Computed values

Within PET-OMAD-S (machine-learned potential), Ti4Pt4SnSi3 (I-42m) is found to have a volume per atom of 17.3 A^3/atom.

Within SCAN+rVV10, rock-salt TiN (biaxially strained by -1% in the (111) plane) is found to have a density of states within about 0.2 eV of the Fermi energy of 0.394 states/eV per atom, an average electron speed at the Fermi level of 7.462 10⁵ m/s, an E(ε) − E(0) of 2.683 meV/atom and an average in-plane stress (tensile positive) of -6.175 GPa.

CrSiTe3 (R-3) was studied in PBEsol+DMFT, where its largest persistent d-electron local moment in the paramagnet equals 3.450 μB and its instantaneous d-shell moment (maximum over sites) equals 3.644 μB.

Within PET-OMat-S (machine-learned potential), Zr2WTi3 (R-3m) is found to have a G_Hill of 24.79 GPa, a modulus of elasticity (Hill average) of 69.23 GPa, an elastic constant C11 of 146.8 GPa, an elastic constant C12 of 97.18 GPa, an elastic constant C13 of 84.30 GPa and an elastic constant C33 of 181.0 GPa.

WB2 (Cmmm) was studied in MACE-MPA-0 (machine-learned potential), where its highest zone-center phonon frequency of the computed cell equals 870.7 1/cm.

Within DFT-PBEsol, KICl2 (C2/c) is found to have a ⟨ε∞⟩ of 2.958 and a static refractive index n(0) averaged over directions of 1.720.

Within DFT-HSE06, RbAgSb2S4 (C2) (remark: without LO-TO splitting) is found to have a top zone-centre optical mode of 358 1/cm.

Within DFT-PBEsol, Rb2NaP (P63/mmc) is found to have a calculated lowest direct band-gap energy E_dir of 0.305 eV.

BaMgSe2 (Cmcm) (in the BaMgS2 lattice) was studied in DFT-HSE06, where its calculated lowest direct band-gap energy E_dir equals 2.717 eV.

Within sX-LDA, SnTeSe4 (C2/m) (remark: doubtful) is found to have an electron band mass of 0.29 m_e.

Within WC, Na2LiAlI4 (I4/mmm) is found to have a θD from elastic constants of 165.1 K.

Within DFT-r2SCAN, Ta2V3 (Fmmm) (external pressure of 12 GPa) is found to have a maximum distance from Ta to its first-shell neighbors of 3.286 Å and a volume strain εV of -5.437 %.

Within HISS, CaYIr2Ga (Imm2) (+3% shear deformation between [001] and [100]) is found to have a calculated VBM–CBM gap of 0.00 eV.

Bi2O2Te (I4/mmm) (+1.6% biaxial strain in the (001) plane) was studied in DFT-PBEsol (remark: without LO-TO splitting), where its top zone-centre optical mode equals 374 1/cm.

Zr2N2O (I4/mmm) was studied in DFT-HSE06, where its calculated VBM–CBM gap equals 2.70 eV.

Within PET-OMat-S (machine-learned potential), Sc2NiAg (P4/mmm) is found to have a bulk elastic modulus of 88 GPa.

Within rev-vdW-DF2, ZnCN2 (I-42d) is found to have a volume per atom of 13.4 A^3/atom. As measured, ZnCN2 (I-42d) has a volume of 13.16 Å³/atom (293 K, diffraction).

Within PET-MAD-S 1.6 (machine-learned potential), Ti8Pd (I4/mmm) is found to have a volume per atom of 16.8 A^3/atom.

Within MACE-MPA-0 (machine-learned potential), CoNiCu4 (P4/mmm) is found to have a lowest optical phonon frequency at Γ (imaginary shown as negative) of 88.65 1/cm.

Zn4TeSe3 (Pm-3m) was studied in PET-OMat-S (machine-learned potential) (remark: without LO-TO splitting), where its top zone-centre optical mode equals 151 1/cm.

In2GaAlP3Sb (Cm) was studied in WC (remark: doubtful: it includes the strain energy of another functional's geometry), where its enthalpy of mixing ΔH_mix from the R3m end members In3AlP3Sb and Ga3AlP3Sb equals 10.82 meV/atom.

Within MACE-MPA-0 (machine-learned potential), AgZnBi (C2/m) (remark: without LO-TO splitting) is found to have a top zone-centre optical mode of 139 1/cm.

Within rVV10, Al5Sb3As2 (Cm) (+2.25% biaxial strain parallel to (001), zero out-of-plane strain) is found to have a calculated VBM–CBM gap of 0.94 eV.

HfRu2Si2 (I4/mmm) was studied in DFT (LDA) (remark: doubtful: it includes the strain energy of another functional's geometry), where its ΔEf equals -0.72 eV atom⁻¹.